{"compound": "SnPbSSe", "space_group": "P2/m", "method": "AM05", "volume [Å³ per atom]": 26.9}
{"compound": "tetragonal Gd₃AlO", "space_group": "No. 115", "system": "at 1.5 GPa", "method": "HSE06", "volume [Å³ per atom]": 21.6}
{"compound": "orthorhombic Li₂AgTaSe₂S₂", "space_group": "No. 42", "method": "PET-MAD-S 1.6 (machine-learned potential)", "formation energy [eV per atom]": -1.02}
{"compound": "trigonal Rh₄NiCu", "space_group": "No. 156", "system": "-2.4% uniaxial strain along [0001], other dimensions held", "method": "SCAN+rVV10", "net magnetic moment [μB per atom]": 0.35}
{"compound": "tetragonal AgReO₄", "space_group": "No. 110", "method": "PBE0", "remark": "doubtful: the cell isn't fully relaxed", "bulk modulus [GPa]": 22, "experimental value": "AgReO4 (I41/a): bulk modulus 31 GPa"}
{"compound": "monoclinic AlCu₇", "space_group": "No. 10", "method": "PBEsol", "density of states within about 0.2 eV of the Fermi level [states/eV per atom]": 0.287}
{"compound": "rhombohedral Ag₆BiAsO₈", "space_group": "No. 146", "method": "LDA", "density of states within about 0.4 eV of the Fermi level [states/eV per atom]": 0.437}
{"compound": "trigonal ordered Ga₂.₅Al₀.₅N₂Sb", "space_group": "No. 156", "method": "PET-OMAD-S (machine-learned potential)", "remark": "without LO-TO splitting", "highest zone-center phonon frequency [cm⁻¹]": 669}
{"compound": "InVO₄-V", "system": "+2% biaxial strain in the (100) plane", "method": "r²SCAN", "volume [Å³ per atom]": 11.3, "experimental value": "unstrained InVO4 (Cmcm): volume 13.53 Å³/atom (diffraction)"}
{"compound": "orthorhombic CaYPt₂Ga", "space_group": "No. 44", "method": "HSE06", "remark": "without LO-TO splitting", "highest zone-center phonon frequency [cm⁻¹]": 216}
{"compound": "tetragonal MgTaAg₆", "space_group": "No. 123", "system": "on the lattice of MgTaPd6", "method": "EAM (force field)", "shear modulus (Hill average) [GPa]": 36.54, "Young's modulus (Hill average) [GPa]": 102.1, "elastic constant C11 [GPa]": 175.8, "elastic constant C12 [GPa]": 166.7, "elastic constant C13 [GPa]": 153.3, "elastic constant C33 [GPa]": 188.4}
{"compound": "tetragonal Ti₂FeRuCo₂Al₂", "space_group": "No. 115", "method": "SevenNet-l3i5 (machine-learned potential)", "volume [Å³ per atom]": 12.9}
{"compound": "monoclinic PbTi₃O₇", "space_group": "No. 11", "system": "-1.5% uniaxial strain along [010]", "method": "PET-OMat-S (machine-learned potential)", "energy relative to the unstrained cell [meV/atom]": 1.794, "uniaxial stress, positive in tension [GPa]": -3.045}
{"compound": "t-Se", "method": "rev-vdW-DF2", "remark": "doubtful: it relaxed to a cell whose proportions differ from the given one's by over 8%", "computed band gap [eV]": 0.45, "experimental value": "band gap 1.74 eV (hexagonal, 300 K, direct)"}
{"compound": "Ti2GaN", "space_group": "P63/mmc", "method": "r²SCAN", "lattice constant a [Å]": 2.997, "lattice constant c [Å]": 13.25, "density [g/cm³]": 5.782, "mean distance to the nearest neighbour [Å]": 2.252, "shortest distance from N to its first shell of neighbours [Å]": 2.080, "longest distance from N to its first shell of neighbours [Å]": 2.080, "experimental value": "a = 3 Å, density 5.75 g/cm³ (hexagonal, calculated from lattice parameters)"}
{"compound": "rhombohedral MgMoF₆", "space_group": "No. 148", "method": "HSE06", "remark": "doubtful", "computed band gap [eV]": 2.04}
{"compound": "cubic Mo₄RhPt", "space_group": "No. 216", "method": "PBEsol", "density of states within about 0.2 eV of the Fermi level [states/eV per atom]": 0.818}
{"compound": "Ba2PbMnO6", "space_group": "P-3m1", "system": "spins 120° spiral", "method": "PBEsol", "net magnetic moment [μB per atom]": 0.00}
{"compound": "orthorhombic IrMoO₅", "space_group": "No. 51", "method": "PET-MAD-S 1.6 (machine-learned potential)", "lowest optical phonon at the zone centre (negative if imaginary) [cm⁻¹]": 67.79}
{"compound": "tetragonal Fe₅PtPd₃Ni", "space_group": "No. 99", "system": "-1% biaxial strain in the (100) plane", "method": "PBEsol", "lattice constant c [Å]": 18.07, "density [g/cm³]": 11.23, "mean distance to the nearest neighbour [Å]": 2.574, "shortest distance from Pd to its first shell of neighbours [Å]": 2.619, "longest distance from Pd to its first shell of neighbours [Å]": 2.662, "strain normal to the (100) plane [%]": 0.641}
{"compound": "cubic FrKAlAgCl₆", "space_group": "No. 216", "method": "HSE06", "onset of strong absorption (10 per μm) [eV]": 6.326, "reflectance at 589 nm [%]": 7.623, "refractive index at 589 nm": 1.763, "extinction coefficient at 589 nm": 0.000, "refractive index at 193 nm": 2.135, "extinction coefficient at 193 nm": 0.176}
{"compound": "C14H16Cu2N8S4", "space_group": "P-1", "system": "at 2 GPa", "method": "r²SCAN+D3(BJ)", "remark": "without LO-TO splitting", "highest zone-center phonon frequency [cm⁻¹]": 3593}
{"compound": "orthorhombic Ru₂NiAgAl₆", "space_group": "No. 38", "method": "LDA", "density of states within about 0.2 eV of the Fermi level [states/eV per atom]": 0.156}
{"compound": "Cd2Hg2STe3", "space_group": "P3m1", "method": "HSE06", "computed smallest direct gap [eV]": 0.239}